First-principles data

[r2SCAN+rVV10] GeSb2S2Te2 (R3m): theoretical Eg = 0.53 eV
[PBE] WN (P-6m2), on the lattice of TaN: theoretical Eg = 0.00 eV
[PBE0@PBE] Sn2SrCaO6 (P4/mmm): theoretical Eg = 4.03 eV
[PBEsol] ordered Si1.5Ge0.5C (C2221): theoretical Eg = 0.16 eV
[r2SCAN] PbSi3 (C2/m), on the lattice of SnSi3: theoretical Eg = 0.00 eV
[HSE06@PBE] ordered GaTe0.5Se0.5, isolated sheet, +1% uniaxial strain along a shortest lattice vector: theoretical Eg = 1.79 eV
[HSE06@PBE] Al2GaInN4 (Pm), +1% biaxial strain in the (001) plane: theoretical Eg = 2.67 eV
[PBE] AlGa3O6 (Cm): theoretical Eg = 2.70 eV [observed: Al0.5Ga1.5O3 (alloy, monoclinic beta, C2/m): band gap 5.15 eV (film, XPS energy loss onset)]
[HSE06] PbGeC2 (P3m1), on the lattice of PbSiC2: theoretical Eg = 1.25 eV
[PBE+D3(BJ)] V2Mo2Se3Te5, isolated sheet: theoretical Eg = 0.00 eV
[PBE] W2MoNbS4Se4 (P-6m2): theoretical Eg = 0.00 eV
[HSE06] AlY3N4 (R-3m), on the lattice of Y3ScN4: theoretical Eg = 1.50 eV
[HSE03] HfSe2, sheet, on the lattice of HfS2: theoretical Eg = 0.64 eV
[LDA] VFeSr2O6 (P4/mmm): theoretical Eg = 0.00 eV
[PBE0@PBE] PtZr2S3Se3, isolated sheet: theoretical Eg = 2.22 eV
[PBEsol] Al2B4N3P3 (Cm): theoretical Eg = 0.00 eV
[LDA] Al4In2NSb5 (P3m1): theoretical Eg = 0.00 eV
[PBE] GaY7N8 (P3m1), on the lattice of In7GaN8: theoretical Eg = 1.17 eV
[HSE06] Li2H2SbCl (Pm), at 2.5 GPa: theoretical Eg = 0.87 eV
[PBE] MgGeZn2O4 (P-42m), on the lattice of MgCdZn2O4: theoretical Eg = 1.12 eV
[HSEsol] W2Mo2Se7Te (P3m1): theoretical Eg = 0.95 eV
[PBE0@PBE] GeBiSb3S7 (P3m1): theoretical Eg = 1.40 eV
[HSE03] In5P3As2 (I-4m2): theoretical Eg = 0.59 eV [observed: In5P3As2 (alloy, F-43m): band gap 0.93 eV (film, 4 K, photoluminescence)]
[PBE] Al2GaScN4 (P-42m), at 5 GPa: theoretical Eg = 2.97 eV